| compound | space group | system | method | result | expt. |
|---|---|---|---|---|---|
| rutile-type RuO2 | - | (001) in-plane biaxial strain of -2% | DFT-r2SCAN | cell length a 4.394 angstrom; unit-cell edge length c 3.157 angstrom; mass per unit volume 7.250 g/cm^3; mean distance to the closest neighbouring atom 1.910 angstrom; shortest center-to-vertex distance in the O coordination polyhedron 1.910 angstrom; distance from O to its farthest first-shell neighbor 1.981 angstrom | unstrained RuO2 (rutile, P42/mnm): a = 4.497, c = 3.105 Å; unstrained RuO2 (tetragonal, P42/mnm): density 6970 kg/m³ (298 K) |
| monoclinic Al2CdO4 | P21/m | (001) in-plane biaxial strain of -1% | DFT-r2SCAN | cell length a 5.512 angstrom; b lattice parameter 3.677 angstrom; unit-cell edge length c 7.107 angstrom; mass per unit volume 5.420 g/cm^3; mean distance to the closest neighbouring atom 1.932 angstrom; shortest center-to-vertex distance in the Cd coordination polyhedron 2.292 angstrom | - |
| HfV2C2 | R-3m | - | DFT-r2SCAN | cell length a 3.051 angstrom; unit-cell edge length c 21.55 angstrom; mass per unit volume 8.727 g/cm^3; mean distance to the closest neighbouring atom 2.087 angstrom; shortest center-to-vertex distance in the V coordination polyhedron 2.037 angstrom; distance from V to its farthest first-shell neighbor 2.037 angstrom | - |
| triclinic C10H12Br2CuN4O2 | P-1 | - | r²SCAN+D3(BJ) | cell length a 3.928 angstrom; b lattice parameter 7.421 angstrom; unit-cell edge length c 11.38 angstrom; mass per unit volume 2.254 g/cm^3; mean distance to the closest neighbouring atom 1.263 angstrom; shortest center-to-vertex distance in the Cu coordination polyhedron 2.004 angstrom | a = 3.926, b = 7.471, c = 11.568 Å (single crystal, 123 K, single-crystal X-ray diffraction, on the paper's own axes) |
| LiAs3O8 | C2/m | -3% biaxial strain in the (001) plane | DFT-r2SCAN | cell length a 7.662 angstrom; b lattice parameter 5.127 angstrom; unit-cell edge length c 6.797 angstrom; mass per unit volume 4.479 g/cm^3; mean distance to the closest neighbouring atom 1.711 angstrom; shortest center-to-vertex distance in the O coordination polyhedron 1.620 angstrom | - |
| tetragonal CS2 | P42/mnm | under 1.5 GPa pressure | r²SCAN+D3(BJ) | cell length a 4.943 angstrom; unit-cell edge length c 5.630 angstrom; mass per unit volume 1.838 g/cm^3; mean distance to the closest neighbouring atom 1.548 angstrom; d_min(C–any atom) 1.548 angstrom | CS2 (Cmce) at ambient pressure: density 1.554 g/cm³ |
| orthorhombic PdMo | Pmma | (100) in-plane biaxial strain of +1.5% | DFT-r2SCAN | cell length a 4.418 angstrom; b lattice parameter 2.759 angstrom; unit-cell edge length c 5.031 angstrom; mass per unit volume 10.96 g/cm^3; mean distance to the closest neighbouring atom 2.725 angstrom; shortest center-to-vertex distance in the Pd coordination polyhedron 2.732 angstrom | - |
| tetragonal CuAuPt4Co2 | P4mm | (110) in-plane biaxial strain of -3% | DFT-PBEsol | cell length a 2.728 angstrom; unit-cell edge length c 14.51 angstrom; mass per unit volume 17.85 g/cm^3; mean distance to the closest neighbouring atom 2.548 angstrom; shortest center-to-vertex distance in the Au coordination polyhedron 2.728 angstrom; distance from Au to its farthest first-shell neighbor 2.891 angstrom | - |
| triclinic C7H6FN3O4S2 | P1 | (001) in-plane biaxial strain of -1.2% | HSE06+D3 | cell length a 4.800 angstrom; b lattice parameter 6.141 angstrom; unit-cell edge length c 8.928 angstrom; mass per unit volume 1.848 g/cm^3; mean distance to the closest neighbouring atom 1.227 angstrom; shortest center-to-vertex distance in the N coordination polyhedron 1.015 angstrom | - |
| monoclinic Li3Ni7 | C2/m | - | DFT-PBEsol | cell length a 12.32 angstrom; b lattice parameter 3.534 angstrom; unit-cell edge length c 4.881 angstrom; mass per unit volume 6.823 g/cm^3; mean distance to the closest neighbouring atom 2.393 angstrom; conventional unit-cell parameter β 98.59 deg | - |
| MoCl3 | Pm-3m | - | DFT-r2SCAN | cell length a 4.775 angstrom; mass per unit volume 3.086 g/cm^3; mean distance to the closest neighbouring atom 2.387 angstrom | MoCl3 (monoclinic): density 3.74 g/cm³ (298 K) |
| orthorhombic MoTa4Si3 | Cmmm | under 2 GPa pressure | DFT-r2SCAN | cell length a 5.994 angstrom; b lattice parameter 11.82 angstrom; unit-cell edge length c 3.529 angstrom; mass per unit volume 12.00 g/cm^3; mean distance to the closest neighbouring atom 2.702 angstrom; Ta-site bond length averaged over the 12 nearest neighbours 2.827 angstrom | - |
| Zr5MnSb3 | P63/mcm | no spin | DFT-r2SCAN | cell length a 8.645 angstrom; unit-cell edge length c 5.794 angstrom; mass per unit volume 7.760 g/cm^3; mean distance to the closest neighbouring atom 2.791 angstrom | - |
| rhombohedral NiPdMn2Sb2 | R3m | (0001) in-plane biaxial strain of +2% | DFT-PBEsol | cell length a 4.294 angstrom; unit-cell edge length c 20.43 angstrom; mass per unit volume 7.919 g/cm^3; mean distance to the closest neighbouring atom 2.546 angstrom; shortest center-to-vertex distance in the Pd coordination polyhedron 2.636 angstrom; distance from Pd to its farthest first-shell neighbor 2.653 angstrom | - |
| monoclinic HgN6 | P21/c | (100) in-plane biaxial strain of -0.75% | rev-vdW-DF2 | cell length a 3.852 angstrom; b lattice parameter 16.37 angstrom; unit-cell edge length c 7.886 angstrom; mass per unit volume 4.042 g/cm^3; mean distance to the closest neighbouring atom 1.307 angstrom; shortest center-to-vertex distance in the N coordination polyhedron 1.153 angstrom | - |
| WNb2S4Se2 | P3m1 | - | r²SCAN+D3(BJ) | cell length a 3.321 angstrom; unit-cell edge length c 19.14 angstrom; mass per unit volume 5.957 g/cm^3; mean distance to the closest neighbouring atom 2.489 angstrom; shortest center-to-vertex distance in the W coordination polyhedron 2.534 angstrom; distance from W to its farthest first-shell neighbor 2.534 angstrom | - |